According to PET-OMat-S (machine-learned potential), CuIrMg4 (I422, no. 97) has a volume of 18.3 Å³ per atom.
According to r²SCAN, Sn3Pt3Zr2Hf (Amm2, no. 38) has an energy of formation of -0.86 eV per atom.
At the r²SCAN level, GaAlIn2PAs3 (Cm, no. 8) shows a volume of 24.8 Å³ per atom.
At the SevenNet-0 (machine-learned potential) level, HgSr2F6 (Immm, no. 71) shows a highest zone-centre vibration of the computed cell of 344.6 cm⁻¹.
At the r²SCAN level, D019 Ti3In (P63/mmc) shows a resistivity from phonons at 300 K (in the basal plane) of 97.77 μΩ cm, a resistivity from phonons at 300 K (along c) of 42.21 μΩ cm, an electron-phonon coupling constant λ of 0.298 and an electrons' mean free path at 300 K of 4.319 nm.
At the GGA-PBEsol level, GaCoGe (P4/nmm, no. 129) shows a volume of 14.0 Å³ per atom.
At the vdW-DF3-opt1 level, TlTa3 (P4/mmm, no. 123) shows a density of states within about 0.2 eV of the Fermi level of 0.522 states/eV per atom and a mean Fermi velocity of 3.705 10⁵ m/s.
At the r²SCAN level, AgGaGeSe4 (I-4) (+1.2% uniaxial strain along [100]) shows a static permittivity of 10.2.
According to r²SCAN, LiSr2BiO (P4/mmm) (remark: doubtful: the gap is so narrow that the bands may be inverted) has a hole mass (harmonic mean over directions) of 0.116 m_e.
According to GGA-PBEsol, RuTi2Ta2 (I4/mmm, no. 139) has a bulk modulus of 183 GPa.
According to PET-OMat-S (machine-learned potential), Pt2IBr3 (P1, no. 1) has a shear modulus (Hill average) of 2.59 GPa, a Young's modulus (Hill average) of 6.22 GPa, a highest zone-centre vibration of the computed cell of 229.1 cm⁻¹, an energy of mixing from PtI2 and PtBr2 in the P21/c structure of 2.823 meV/atom, a Poisson's ratio (Hill average) of 0.204 and a longitudinal speed of sound in a polycrystal of 1.084 km/s.
According to r2SCAN+D3(BJ), GaSb3SeTe5 (Pm, no. 6) has a density of 6.226 g/cm³, a mean distance to the nearest neighbour of 2.850 Å, a lattice constant a of 7.285 Å, a lattice constant b of 4.139 Å, a lattice constant c of 10.38 Å and a β of the conventional cell of 101.1 °.
According to SevenNet-l3i5 (machine-learned potential), Nb3VCN3 (P3m1, no. 156) has an elastic constant C44 of 103.3 GPa, a Poisson's ratio (Hill average) of 0.309, a longitudinal speed of sound in a polycrystal of 8.338 km/s, a transverse speed of sound in a polycrystal of 4.381 km/s and an elastic Debye temperature of 662.2 K.
According to PET-OMat-S+D3(BJ) (machine-learned potential), KNbTe2 (P63/mmc) has an elastic constant C44 of 32.17 GPa, a Poisson's ratio (Hill average) of 0.261, a longitudinal speed of sound in a polycrystal of 3.902 km/s, a transverse speed of sound in a polycrystal of 2.219 km/s and an elastic Debye temperature of 243.4 K.
According to PBEsol+SOC, MnGa2Se4 (I-42m) has a largest spin moment on one atom of 4.099 μB and a largest orbital moment on one atom, in size of 0.015 μB. As measured, MnGa2Se4 (I-4) has an ordered moment of 4.8 μB (for Mn, neutron powder diffraction at 4.2 and 3 K).
At the PBEsol+DMFT level, Ru3Ga (Fm-3m) (on the lattice of Fe3Ga) shows a largest lasting moment of a d shell in the paramagnet of 0.586 μB, a largest instantaneous moment of a d shell of 1.654 μB and a mass enhancement of the quasiparticles of 1.597.
At the r²SCAN level, SnC (P3m1) (+2.4% biaxial strain in the (0001) plane) shows an energy relative to the unstrained cell of 18.51 meV/atom and a mean in-plane stress, positive in tension of 7.343 GPa.
At the r2SCAN+D3(BJ) level, wurtzite AlAs (P63mc) shows an energy relative to the zinc blende structure of 6.90 meV/atom.
According to LDA+U, NiRuCaO6 (P312, no. 149) (lattice fixed to that of BaRuNiO6) has a net moment of 0.22 μB per atom.
At the r2SCAN+rVV10 level, NiRuHfSc (F-43m, no. 216) shows a density of states within about 0.2 eV of the Fermi level of 0.652 states/eV per atom and a mean Fermi velocity of 4.636 10⁵ m/s.
At the rVV10 level, MoTi4S5Se5 (P3m1, no. 156) shows a volume of 20.7 Å³ per atom.
According to PET-MAD-S 1.6 (machine-learned potential), Al2O3 (R3m) (+1.5% biaxial strain in the (0001) plane) has an energy relative to the unstrained cell of 7.148 meV/atom and a mean in-plane stress, positive in tension of 8.140 GPa.
According to PET-MAD-S 1.6 (machine-learned potential), Ga5P4Sb (R3m, no. 160) has a volume of 21.8 Å³ per atom.
According to rVV10, GeZr2S3Se3 (P3m1, no. 156) has a lowest optical phonon at the zone centre (negative if imaginary) of 21.32 cm⁻¹.